Calculated properties

LAK predicts that ErPt3 (Pm-3m) has a formation energy from the elements of -1.08 eV per atom. When ErPt3 (Pm-3m) is measured, the formation enthalpy is -370 kJ/mol (give or take 0.019, by direct synthesis calorimetry).

rVV10 gives Fe2As (P4/nmm) a formation energy from the elements of 0.03 eV per atom.

DFT-r2SCAN predicts that cubic perovskite BaSnO3 has a mean atomic volume of 14.1 Å³/atom. Measurements on BaSnO3 (Pm-3m) find a volume of 13.87 Å³/atom (diffraction).

BEEF-vdW gives KSb5S8 (Pc) a theoretical energy gap of 1.67 eV. Experimentally, it has an optical gap of 1.82 eV (crystalline).